Calculated properties

tetragonal BTO (BaTiO3) (I4/m) / r²SCAN / average electron effective mass 3.78 m_e [experiment: BaTiO3 (P4mm): electron mass = 6.5 m_e (n-type)]
wurtzite zinc telluride (P6_3mc), (11-20) biaxial strain, ε_∥ = +3%, ε_⊥ = 0 / TASK / average electron effective mass 0.14 m_e [experiment: unstrained ZnTe (F-43m): electron mass = 0.13 m_e]
orthorhombic Ba3SrO4 (Cmmm) / DFT-LDA (remark: doubtful) / average electron effective mass 0.50 m_e
Rb2PuCl6 (P-3m1) / HLE17 (remark: doubtful) / average electron effective mass 2.58 m_e
Hg6TeS5 (P31m) / HSE / average electron effective mass 0.03 m_e
rhombohedral NaLaZr2O6 (R3) / r²SCAN / average electron effective mass 2.06 m_e
tetragonal AgAuZnSiS4 (I-4), (001) biaxial strain, ε = +1% / HSE / average electron effective mass 0.21 m_e
CaMgGe2P4 (I-4), on the lattice of CaMgSi2P4 / GGA-PBEsol / average electron effective mass 0.22 m_e
tetragonal Cs2MgZnP2 (P-4m2) / GGA-PBEsol / average electron effective mass 0.25 m_e
monoclinic Ge2ZnO2Cl2 (C2/m) / rev-vdW-DF2 (remark: doubtful: two programs disagree under rev-vdW-DF2) / average electron effective mass 0.60 m_e
Ga2Te5 (I4/m), +1% uniaxial strain along [100] / DFT-LDA (remark: doubtful) / average electron effective mass 0.18 m_e
orthorhombic AlGa2N3 (Cmc2_1), under uniaxial strain of -1.5% in the [001] direction / GGA-PBEsol / average electron effective mass 0.23 m_e